DFT results

formula	space group	case	functional	remark	result	experimental value
Ba4MgS5	No. 166	-	r2SCAN+D3(BJ)	-	mean electronic dielectric constant ε_∞ 4.680; mean long-wavelength refractive index 2.163; signed birefringence (n_ε − n_ω) 0.006	-
CsTlTe	No. 156	-	AK13	-	mean electronic dielectric constant ε_∞ 5.065; mean long-wavelength refractive index 2.251	-
Li2LaBiSe3S	No. 6	-	r2SCAN meta-GGA	-	mean electronic dielectric constant ε_∞ 7.478; mean long-wavelength refractive index 2.735	-
NaScAg2Cl6	No. 146	+1.5% isotropic strain within the (0001) plane	r2SCAN+D3(BJ)-ATM	-	mean electronic dielectric constant ε_∞ 3.402; mean long-wavelength refractive index 1.844; signed birefringence (n_ε − n_ω) -0.053	-
PbZnSe2	P63mc	-	DFT (PBEsol)	-	mean electronic dielectric constant ε_∞ 8.766; mean long-wavelength refractive index 2.961	-
MgCdHgTe3	No. 8	-	DFT (PBEsol)	doubtful	mean electronic dielectric constant ε_∞ 9.112; orientation-averaged phonon thermal conductivity at 300 K 1.714 W m-1 K-1; mean phonon thermal conductivity κ_ph at 300 K, excluding phonon-isotope scattering 1.724 W m-1 K-1; mean long-wavelength refractive index 3.018	-
ordered LaSBr0.5I0.5	No. 25	-	SG4	-	mean electronic dielectric constant ε_∞ 4.531; mean long-wavelength refractive index 2.129	-
InGaAlBAs3N	P1	-	r2SCAN meta-GGA	doubtful	mean electronic dielectric constant ε_∞ 11.80; mean long-wavelength refractive index 3.435	-
NaVOBr3Cl	No. 1	-	r2SCAN meta-GGA	doubtful	mean electronic dielectric constant ε_∞ 5.517; mean long-wavelength refractive index 2.349	-
Cs2RbBr3F6	No. 12	-	DFT (PBEsol)	-	mean electronic dielectric constant ε_∞ 2.195; mean long-wavelength refractive index 1.482	-
K2PtSeS	No. 15	-	DFT (PBEsol)	-	mean electronic dielectric constant ε_∞ 5.886; mean long-wavelength refractive index 2.426	-
Sc5CuS8	No. 216	-	DFT (PBEsol)	doubtful	mean electronic dielectric constant ε_∞ 8.633; orientation-averaged phonon thermal conductivity at 300 K 3.746 W m-1 K-1; mean phonon thermal conductivity κ_ph at 300 K, excluding phonon-isotope scattering 3.751 W m-1 K-1; mean long-wavelength refractive index 2.938	-
Rb2MgCl4	No. 139	-	AK13	-	mean electronic dielectric constant ε_∞ 2.206; mean long-wavelength refractive index 1.485; signed birefringence (n_ε − n_ω) -0.004	-
chalcopyrite MgSiAs2	-	0.5 GPa	DFT (PBEsol)	doubtful	mean electronic dielectric constant ε_∞ 10.25; mean long-wavelength refractive index 3.201	-
SrPbHf2O6	No. 44	-	DFT (PBEsol)	-	mean electronic dielectric constant ε_∞ 5.419; mean long-wavelength refractive index 2.328	-
TlTeO3F	P21/m	-	r2SCAN+D3(BJ)	-	mean electronic dielectric constant ε_∞ 4.000; mean long-wavelength refractive index 2.000	-
RbSiH2	No. 5	-	r2SCAN+D4	-	mean electronic dielectric constant ε_∞ 3.217; mean long-wavelength refractive index 1.794	-
Cd2SnSe3S	Cm	-	DFT (PBEsol)	doubtful	mean electronic dielectric constant ε_∞ 7.339; mean long-wavelength refractive index 2.709	-
ordered Mg0.2Cd0.8Te	No. 119	-	DFT (PBEsol)	doubtful	mean electronic dielectric constant ε_∞ 8.320; mean long-wavelength refractive index 2.885	-
NaH3N3C3O3Cl	No. 160	-2.25% isotropic strain within the (0001) plane	AM05	-	mean electronic dielectric constant ε_∞ 2.365; mean long-wavelength refractive index 1.538; signed birefringence (n_ε − n_ω) -0.250	-
RbAgO2	No. 63	-	DFT (PBEsol)	-	mean electronic dielectric constant ε_∞ 3.894; mean long-wavelength refractive index 1.973	-
BaO2	No. 63	uniaxial strain ε = -3.6% along [010]	DFT-LDA	-	mean electronic dielectric constant ε_∞ 3.256; mean long-wavelength refractive index 1.804	unstrained BaO2 (I4/mmm): refractive index 1.775 (at 589 nm, middle principal value)
KTl3Br4	No. 221	-	DFT (PBEsol)	-	mean electronic dielectric constant ε_∞ 4.606; mean long-wavelength refractive index 2.146; signed birefringence (n_ε − n_ω) 0.000	-
SrAgPO4	Cmcm	-	SOGGA11	-	mean electronic dielectric constant ε_∞ 3.103; mean long-wavelength refractive index 1.762	-
MgAl2Se2S2	No. 3	-	DFT-LDA	-	mean electronic dielectric constant ε_∞ 5.311; mean long-wavelength refractive index 2.305	-
HgP2	No. 33	-	r2SCAN+D4	-	mean electronic dielectric constant ε_∞ 11.65; mean long-wavelength refractive index 3.414	-
BaTiF6	No. 225	-	AM05	-	mean electronic dielectric constant ε_∞ 2.046; mean long-wavelength refractive index 1.430; signed birefringence (n_ε − n_ω) 0.000	-
Pb2ZrTiO6	Pm	-	r2SCAN meta-GGA	-	mean electronic dielectric constant ε_∞ 4.743; mean long-wavelength refractive index 2.178	PbZr0.5Ti0.5O3 (alloy, P4mm): refractive index 2.54 (film, ellipsometry at 633 nm); PbZr0.5Ti0.5O3 (perovskite, P4mm): electronic permittivity 5.64 (film, spectroscopic ellipsometry)
Cs2Rb2BeP2	No. 166	-	r2SCAN meta-GGA	-	mean electronic dielectric constant ε_∞ 4.291; mean long-wavelength refractive index 2.071	-
RbKAuBi	No. 40	-	DFT (PBEsol)	doubtful	mean electronic dielectric constant ε_∞ 8.939; mean long-wavelength refractive index 2.990	-
diamond (C)	-	+3% biaxial strain in (110), no Poisson relaxation	DFT-LDA	-	mean electronic dielectric constant ε_∞ 5.912; mean long-wavelength refractive index 2.432	unstrained C (diamond, Fd-3m): electronic permittivity 5.7, refractive index 2.419 (visible)
Rb2PdSe2	No. 71	-	r2SCAN meta-GGA	-	mean electronic dielectric constant ε_∞ 5.667; mean long-wavelength refractive index 2.380	-